First-principles data

| compound | space group | system | theory | calculated band gap [eV] | experiment |
|---|---|---|---|---|---|
| ordered Ga0.5Al0.5P0.5As0.5 | Pmm2, No. 25 | at 6 GPa | M08-SO | 3.48 | - |
| GaAl6NAs6 | Cm, No. 8 | +2.4% uniaxial strain along [100] | LMBJ | 0.91 | - |
| stannite Cu2CdGeSe4 | I-42m | -2.4% uniaxial strain along [110] | hybrid DFT (HSE06) | 0.86 | unstrained Cu2CdGeSe4 (α, stannite type, I-42m): band gap = 1.2 eV |
| C26H17F2NO4 | P-1, No. 2 | at 2 GPa | HISS | 3.91 | - |
| Rb2Cu2TiS4 | P42/mcm, No. 132 | -0.5% biaxial strain in the (001) plane | DFT (r2SCAN) | 1.82 | unstrained Rb2Cu2TiS4 (P42/mcm): band gap = 2.19 eV (optical absorption) |
| Nb2Se5 | Pmmn | on the lattice of V2Se5 | mBEEF | 0.00 | - |
| Ru3Ga | Pm-3m | on the lattice of Fe3Ga | hybrid DFT (HSE06) | 0.00 | - |
| Pt5SnSb | P4/mmm, No. 123 | at 3 GPa | hybrid DFT (HSE06) | 0.00 | - |